Computed values

Crystal & Space group & experiment & Method & Calculated band gap [eV] \\
\hline
Ag15 B1 Cd8 Ge8 Se31 Sn1 & P1 & - & HSEsol & 0.00 \\
Al1 Au2 Ga1 In1 Sn1 & P-4m2 & - & r2SCAN & 0.00 \\
chalcopyrite MgSiN2 & - & MgSiN2 (wurtzite-type superstructure, orthorhombic, Pna21): band gap = 5.6 eV (powder, X-ray absorption and emission spectroscopy) & HSE06 & 4.74 \\
Al4 As8 Ga1 In3 & P-4 & - & HSE06 & 1.68 \\
LiNbO3-type ZnSnO3 & R3c & band gap = 3.4 eV & r2SCAN & 2.00 \\
La1 O12 Rb1 Si2 Te2 & P312 & - & HSE06 & 5.38 \\
Be3 Mg1 Te4 & Pmn2_1 & - & HSE06 & 3.04 \\
LaBe3H9 & P1 & - & DD-r²SCANH with spin-orbit coupling & 5.64 \\
Mg3NF3 & Pm-3m & - & GW (G0W0 from r²SCAN) & 7.11 \\
GdSc22CrTe12Se24 & Pm & - & HSE06 & 1.22 \\
ZnCN2 & I-4m2 & ZnCN2 (I-42d): band gap = 4.32 eV (indirect gap) & HSE06 & 4.31 \\
Mg3 S2 Se1 & Immm & - & DD-RSH-CAM with spin-orbit coupling & 3.77 \\